Computed values

Crystal & Symmetry & Case & Functional & Remark & Result & observed \\
\hline
tetragonal Hf3FeCo2 intermetallic & P4/mmm & - & r²SCAN & - & density of states within about 0.2 eV of the Fermi level 0.521 states/eV per atom; spin polarisation near the Fermi level 38.29 %; largest spin moment on one atom 1.486 μB & - \\
monoclinic La8 Pt2 S3 Se2 Te1 & C2/m & - & HISS & - & volume 28 Å³/atom & - \\
PbSiGe2 & Amm2 & +1.6% uniaxial strain along [100] & PET-OMat-S (machine-learned potential) & - & energy relative to the unstrained cell 1.347 meV/atom; uniaxial stress, positive in tension 1.008 GPa & - \\
cubic MgScRhPt intermetallic & F-43m & - & LAK & - & volume 17 Å³/atom & - \\
trigonal Lu2 S2 Te1 & P-3m1 & - & r²SCAN & - & elastic constant C33 104.2 GPa; elastic constant C44 41.91 GPa; Poisson's ratio (Hill average) 0.334; longitudinal speed of sound in a polycrystal 3.831 km/s; transverse speed of sound in a polycrystal 1.914 km/s; elastic Debye temperature 218.2 K & - \\
tetragonal KAlSe2 (potassium aluminum selenide) & I4/mcm & - & PBEsol+D3(BJ) & - & lowest optical phonon at the zone centre (negative if imaginary) 88.56 cm⁻¹ & - \\
trigonal Cl6 Cs1 Ge1 Sb1 & P312 & keeping the CsGeSbBr6 lattice & PBEsol & - & computed band gap 2.7 eV & - \\
hexagonal Co1 S1 Se1 Sn3 Ti3 & P-6 & - & PBEsol & - & density of states within about 0.2 eV of the Fermi level 0.909 states/eV per atom & - \\
orthorhombic Fe3Pd3Mn2 intermetallic & Pmmm & - & mBEEF & not the ground state & magnetic moment 2.3 μB/atom & - \\
tetragonal Pd4Cu intermetallic & I4/m & - & MVS & - & density of states within about 0.2 eV of the Fermi level 1.627 states/eV per atom & - \\
trigonal Zr3NbAl2C2 (zirconium niobium aluminum carbide) & P3m1 & - & HSE06 & without LO-TO splitting & highest zone-center phonon 604 cm-1 & - \\
Tl2MoBr5I & I4mm & - & AM05 & doubtful: it includes the strain energy of another functional's geometry & formation energy -0.6 eV/atom & - \\
Y3Ru2In & P4/mmm & -1% uniaxial strain along [100] & HSE06 & - & density of states within about 0.2 eV of the Fermi level 0.421 states/eV per atom; energy relative to the unstrained cell 1.119 meV/atom; uniaxial stress, positive in tension -1.429 GPa & - \\
tetragonal IrAl8 intermetallic & I4/mmm & at p = 5 GPa & r²SCAN & - & computed band gap 0.0 eV & - \\
trigonal HfSn4Se10 (hafnium tin selenide) & P-3m1 & (0001) in-plane biaxial strain of -0.75% & rev-vdW-DF2 & - & hole mass (harmonic mean over directions) 0.684 m_e; energy relative to the unstrained cell 1.124 meV/atom; mean in-plane stress, positive in tension -0.904 GPa & - \\
Ni6CuGe & P-6m2 & +2% uniaxial strain along [1-100] & r²SCAN & - & magnetic moment 0.3 μB/atom & - \\
tetragonal Ru4Ni5 intermetallic & I4/mmm & - & LDA & - & density of states within about 0.2 eV of the Fermi level 1.500 states/eV per atom & - \\
tetragonal Ca4 Cs1 K2 P4 Rb1 & I4mm & - & PBEsol & - & computed smallest direct gap 1.741 eV & - \\
cubic TiCu2Al intermetallic & Fm-3m & - & SevenNet-l3i5 (machine-learned potential) & - & volume 14 Å³/atom & volume = 13.66 Å³/atom (diffraction) \\
tetragonal Al2 Ca1 In2 Sr1 Te8 & P422 & - & HSE06 & - & computed smallest direct gap 1.700 eV; hole mass (harmonic mean over directions) 0.534 m_e & - \\
triclinic C26H17F2NO4 & P-1 & at p = 4 GPa & rVV10 & - & lowest optical phonon at the zone centre (negative if imaginary) 37.38 cm⁻¹ & - \\
monoclinic In3 S6 Sb1 & P21/m & - & SevenNet-l3i5+D3(BJ) (machine-learned potential) & - & formation energy -0.6 eV/atom & - \\
orthorhombic Ge1 Si3 W2 & Amm2 & +2.4% [100] uniaxial strain & PET-OMAD-S (machine-learned potential) & - & energy relative to the unstrained cell 9.544 meV/atom; uniaxial stress, positive in tension 9.066 GPa & - \\
orthorhombic Sr4Al5Si (strontium aluminum silicide) & Amm2 & - & SevenNet-0 (machine-learned potential) & - & bulk modulus 34 GPa & - \\
hexagonal Hf6CrSn2 intermetallic & P-62m & - & PBEsol & - & volume 20 Å³/atom & - \\
rhombohedral Ge6 S1 Se6 Sn1 & R3m & - & PBEsol & doubtful: it relaxed to a cell whose proportions differ from the given one's by over 8% & formation energy -0.3 eV/atom & - \\
tetragonal Mg2AgAlTe4 (magnesium silver aluminum telluride) & I-42m & - & r2SCAN+rVV10 & - & electron effective mass 0.17 m_e & - \\
tetragonal C5 Si3 Ti2 & I-4m2 & - & MACE-MPA-0 (machine-learned potential) & - & shear modulus (Hill average) 68.91 GPa; Young's modulus (Hill average) 182.4 GPa; elastic constant C11 322.9 GPa; elastic constant C12 45.81 GPa; elastic constant C13 137.3 GPa; elastic constant C33 265.8 GPa & - \\
Hf3Ti2Se9Te & P3m1 & -4.5% uniaxial strain along [11-20] & LDA & doubtful: the average over energy may be far from the value at the Fermi level itself, and can even change the other way & density of states within about 0.4 eV of the Fermi level 0.276 states/eV per atom & - \\
C10H6Se2 & P-1 & +2% biaxial strain in the (001) plane, other dimensions held & HSE06+D3 & - & mean distance to the nearest neighbour 1.238 Å; shortest distance from C to its first shell of neighbours 1.079 Å; longest distance from C to its first shell of neighbours 1.437 Å & - \\
rhombohedral C1 Pb1 Si8 & R3m & - & r²SCAN & - & volume 20 Å³/atom & - \\
hexagonal Na2TaVS4 (sodium tantalum vanadium sulfide) & P-6 & - & SCAN & - & computed band gap 0.4 eV & - \\